Simulation summary

According to LDA, ordered Mg$_{0.5}$Hg$_{0.5}$S in R3m (uniaxially strained by -2.4% along [11$\bar{2}$0]) has a cell volume per atom of 23.2 Å³/atom.
Experiment gives BaTiO3 (Amm2) a volume of 12.85 Å³/atom (diffraction). According to rigid-ion Morse (force field), BaTiO3 in Amm2 (remark: doubtful) has a cell volume per atom of 12.8 Å³/atom.
At the SevenNet-0 (machine-learned potential) level, Ta$_{3}$Hf$_{2}$C$_{5}$ in C2/m shows a cell volume per atom of 11.7 Å³/atom.
At the PBEsol level, MgCuZn in Imma shows a cell volume per atom of 14.7 Å³/atom.
At the PBEsol level, Ru$_{2}$Ge in P6$_{3}$/mmc (at a pressure of 4.5 GPa) shows a cell volume per atom of 13.5 Å³/atom.
Experimentally, LiCrO2 (R-3m) has a volume of 8.76 Å³/atom (diffraction). At the PBEsol level, LiCrO$_{2}$ in C2/m shows a cell volume per atom of 8.5 Å³/atom.
Measurements on ZnTe (F-43m) at ambient pressure find a volume of 28.22 Å³/atom (diffraction). At the r2SCAN level, ZnTe in F-43m (at 3 GPa) shows a cell volume per atom of 27.1 Å³/atom.
At the MACE-MPA-0 (machine-learned potential) level, TaNb3N4 in Imm2 shows a cell volume per atom of 10.9 Å³/atom.